Computed values

Formula & Symmetry & System & Functional & Result & lab value \\
\hline
ScIn & P4/mmm, no. 123 & (211) face & r²SCAN & work function Φ 3.73 eV & - \\
SrCaTe2 & P-3m1 & - & r²SCAN & volume per atom 35.0 Å3/atom & - \\
CaCr$_4$C$_4$ & I4/m, no. 87 & (130) face & r²SCAN & work function Φ 3.57 eV & - \\
Fe$_5$Ge$_2$ & R-3m, no. 166 & - & r²SCAN+rVV10 & shear modulus 63 GPa; Young's modulus 166 GPa & - \\
DyThNi$_4$ & Pmmm, no. 47 & - & r²SCAN & density ρ 9.97 g cm⁻³; E$_{hull}$ (compound itself excluded from the hull) 49 meV atom⁻¹; electronic DOS g(E$_F$) 0.87 per eV per atom & - \\
fcc FeH & - & - & r²SCAN & maximum local magnetic moment 2.48 μB; volume magnetization μ$_{0M}$ 2.18 T; spin polarization ratio at the Fermi energy (absolute value) 59 %; energy of the lowest non-ferromagnetic order relative to the ferromagnetic state 74 meV per magnetic atom & FeH (P63/mmc): ordered moment 2.2 μB (powder, for Fe); FeH (ε' (double hcp), P63/mmc): saturation moment per atom 1.1 μB (0 K, approximate, x about 1) \\
Co$_3$CdN & Pm-3m, no. 221 & - & r²SCAN & shear modulus 96 GPa; Young's modulus 249 GPa & - \\
Cu$_7$V$_6$O$_{19}$ & P-1, no. 2 & - & r²SCAN+U+rVV10 & maximum local magnetic moment 0.66 μB; volume magnetization μ$_{0M}$ 0.00 T; energy of the lowest non-ferromagnetic order relative to the ferromagnetic state -5 meV per magnetic atom & - \\